r2SCAN+U run on NbV3O8 (space group P2/m) (remark: the magnetic order is undecided) finished: maximum on-site magnetic moment = 1.41 Bohr magnetons, magnetisation μ_0M = 0.37 T, min(E_non-FM) − E_FM = 0.0 meV per magnetic atom
r²SCAN run on K2ZnSiO4 (space group Pca2_1, orthorhombic) finished: formation energy from the elements = -2.34 eV/atom
the study of a defect (r2SCAN+rVV10, against HSE06's band edges) run on Ca3PtSb2 (space group Pnma, orthorhombic), H(i) finished: energy of formation of the defect with the Fermi energy at the gap centre, in the growth limit that favours it = 0.47 eV
r²SCAN run on LaYCu3 (space group Cmcm) finished: B_0 = 71 GPa
r²SCAN run on Ti3IrO (space group Cmcm, orthorhombic) finished: formation energy from the elements = -1.60 eV/atom
r2SCAN+U ΔSCF, scaled to measurement run on BaCdCl4 (space group P4/nbm) finished: estimated position of the lowest-energy 4f–5d absorption of trivalent cerium = 3.79 eV
r2SCAN+rVV10 run on Ca2Ag2Hg (space group C2/m) finished: B_0 = 51 GPa
r²SCAN run on Hf20Ag3ZnSn12 (space group P-31m, trigonal) finished: formation energy from the elements = -0.39 eV/atom
r²SCAN run on Cs4Au7Sn2 (space group R-3m) finished: B_0 = 39 GPa
the single-layer tool (HSE06, on r2SCAN+D4's structure) run on orpiment (arsenic(III) sulfide) (space group P2_1/c, monoclinic) finished: HSE06 band gap of the free-standing monolayer = 3.21 eV
r²SCAN run on RaIn2P2 (space group P6_3/mmc, hexagonal), (11-20) surface plane finished: surface energy = 0.66 J/m²
r²SCAN run on YNiGe2 (space group Cmcm, orthorhombic), (131) surface plane, non-spin-polarized finished: surface energy = 1.07 J/m²
derived from HSE06, and from the study of self-trapping (r2SCAN+rVV10, with the carrier's self-interaction removed), with any spin-orbit correction run on Hf3GeO8 (space group I-42m, tetragonal) finished: calculated E_g (incl. any SOC shift) − STH level depth = 4.83 eV
r2SCAN+rVV10 run on Tl2CdGeSe4 (space group I-42m, tetragonal) finished: formation energy from the elements = -0.53 eV/atom
DD-RSH-CAM run on LaSi3N5 (space group P2_12_12_1, orthorhombic) finished: bandgap calculated with the DD-RSH-CAM functional = 5.42 eV [experimental value: optical gap = 4.5 eV (as the onset of absorption, at an unstated temperature, by diffuse reflectance)]
HSE06+MBD-FI (on r2SCAN+D4's structures) run on AsO2 (arsenic dioxide) (space group Pnma, orthorhombic), scheme: MBD-FI, parts: layers finished: E_exf (HSE06+MBD-FI) = 46.2 meV Å⁻²
r²SCAN run on BaMn4O8 (space group I4/m, tetragonal) finished: rigidity modulus = 62 GPa, elastic modulus (E) = 167 GPa
r²SCAN run on Nb36OsSi23 (space group Pmm2, orthorhombic), (201) surface plane finished: surface energy = 2.42 J/m²
r2SCAN+rVV10 run on MgCd2S3 (space group Cmc21) (remark: no self-trapped carrier was found) finished: self-trapping energy E_ST of a hole = 0.00 eV
r²SCAN run on MgTiPt2 (space group P4/mmm), (102) surface finished: surface energy = 1.55 J/m²
an estimate of Ce³⁺'s light (PBEsol ΔSCF and a learned potential's force constants, scaled to measurement) run on Y2Si3O3N4 melilite finished: estimated photon energy of 5d → 4f emission from trivalent cerium = 2.64 eV
PBEsol run on CrB-type HfAl (space group Cmcm), (010) surface finished: work function = 4.63 eV
r2SCAN+rVV10 run on RbNdTe2 (space group R-3m, rhombohedral) finished: D_calc = 5.18 g/cc, E_hull (compound itself excluded from the hull) = -133 meV per atom
r2SCAN, against HSE06's band edges run on Sc2Ti2O7 (space group C2/m), V on Ti's site finished: donor ionization energy = 2.09 eV, acceptor level above the VBM = 4.03 eV, ionization energy of the deepest defect level, measured from the nearer band edge = 2.09 eV